Simulation summary

[r2SCAN] ordered Hf0.25Zr0.75N (C2/m), neutral vacant zirconium site (site 1 of 3), 32-atom supercell, referenced to the pure elements: formation energy = 2.27 eV
[PBEsol] (11-20)-oriented ordered Mg0.5Hg0.5O surface (P3m1), t_film = 8.4 Å: specific surface energy = 0.64 J m⁻²
[PBE+rVV10L] PbCdI4 (P3m1), substitutional gold on the cadmium site, 1-in-4 replacement: cell spin magnetic moment = 1 μ_B, highest spin magnetic moment among all atomic sites = 0.268 μ_B
[PET-MAD-S 1.6 (machine-learned potential)] Au4Ag (C2/m), (001) surface, 18.4 Å film: specific surface energy = 1.01 J m⁻²
[rev-vdW-DF2] BaSrZrTiO6 (Pm) (remark: doubtful: it includes the strain energy of another functional's geometry): formation energy = -3.43 eV atom⁻¹
[PBEsol] Mg2CdZnTeSO2 (Pm): Debye temperature from elastic constants = 199.6 K
[PBEsol] VNi2, slab model of the (001) surface, thickness ~8 Å, Pt replacing the outermost Ni atoms: mean nearest-neighbor separation = 2.446 angstrom, out-of-plane distance between the outermost atoms = 6.469 angstrom, substituent–host nearest-neighbor distance in the film = 2.568 angstrom
[HSE06] SnSSe (P3m1), substitutional phosphorus on the sulfur site (site 1 of 2), 1-in-8 replacement: cell spin magnetic moment = 1 μ_B, highest spin magnetic moment among all atomic sites = 0.220 μ_B
[PBEsol] MoSi3C4 (P3m1): near-Fermi-level density of states (DOS, window half-width ≈ 0.4 eV) = 0.230 states/eV per atom
[r2SCAN] (11-20)-oriented CSi3 surface (P3m1), t_film = 6.7 Å: mean nearest-neighbor separation = 1.966 angstrom, film thickness (nucleus to nucleus) = 6.425 angstrom, separation of the closest pair of atoms = 1.813 angstrom
[PBEsol] ordered TiSi0.75Ge0.25 (P2/m), substitutional aluminum on the silicon site (site 2 of 3), -1% biaxial strain in the (001) plane (indexed on the ordered cell), 16.7% Al doping: near-Fermi-level density of states (DOS, window half-width ≈ 0.4 eV) = 0.642 states/eV per atom
[PBEsol] zinc(II) oxide (ZnO) (F-43m), (1 1 0) surface, t_film = 9.7 Å: ionization potential (IP) = 6.03 eV [observed: ZnO (P63mc): ionisation energy 7.92 eV]
[HSE06@PBE] CdZnSSe (P3m1), (11-20) surface, 4.1 Å film: calculated Eg = 3.46 eV [observed: Cd0.5Zn0.5S0.5Se0.5 (wurtzite, P63mc): band gap 2.45 eV (film, 300 K, optical transmission)]
[PBE] (11-20)-oriented MgZnSSe surface (P3m1), t_film = 8.1 Å: ionization potential (IP) = 6.16 eV
[PBEsol] metallic lead (Pb), slab model of the (001) surface, thickness ~7 Å, Ge replacing the outermost Pb atoms: mean nearest-neighbor separation = 2.959 angstrom, out-of-plane distance between the outermost atoms = 3.268 angstrom, substituent–host nearest-neighbor distance in the film = 2.959 angstrom
[optB88-vdW] Ti2NbCN2 (Imm2): near-Fermi-level density of states (DOS, window half-width ≈ 0.4 eV) = 0.391 states/eV per atom
[HSE06] (11-20)-oriented ordered MgS0.5Se0.5 surface (P3m1), t_film = 4.1 Å: CBM depth below vacuum = 2.96 eV
[r2SCAN] (0 1 0)-oriented monoclinic niobium ditelluride surface (C2/m), t_film = 3.6 Å (remark: doubtful: it includes the strain energy of another functional's geometry): specific surface energy = 0.40 J m⁻²
[GLLB-SC] Sb4S3Se3 (Pmn21): me* = 0.43 m0
[PBE+D3(BJ)] (11-20)-oriented β-cuprous chloride surface, t_film = 5.6 Å: calculated direct gap Eg,dir = 2.079 eV [observed: bulk CuCl (F-43m): band gap 3.3 eV]
[GFN1-xTB (tight binding)] Nb2MoWSe8, 2D form (remark: doubtful: the cells may differ in a second way, such as a distortion that only some of them made, so their differences needn't come from the stated change): E_mix (reference: NbWSe4 and NbMoSe4 sheets of the same type) = -1.517 meV/atom
[SevenNet-0 (machine-learned potential)] Lu3ScGa2Al2O12 (R3): K0 = 154 GPa
[LDA] aluminum monoselenide (AlSe) (C2/m), 2D form, 3-layer: CBM depth below vacuum = 3.86 eV
[PBEsol] (11-20)-oriented ordered Ga0.8Al0.2Sb surface (R3m), t_film = 8.7 Å: mean nearest-neighbor separation = 2.641 angstrom, film thickness (nucleus to nucleus) = 7.174 angstrom, separation of the closest pair of atoms = 2.626 angstrom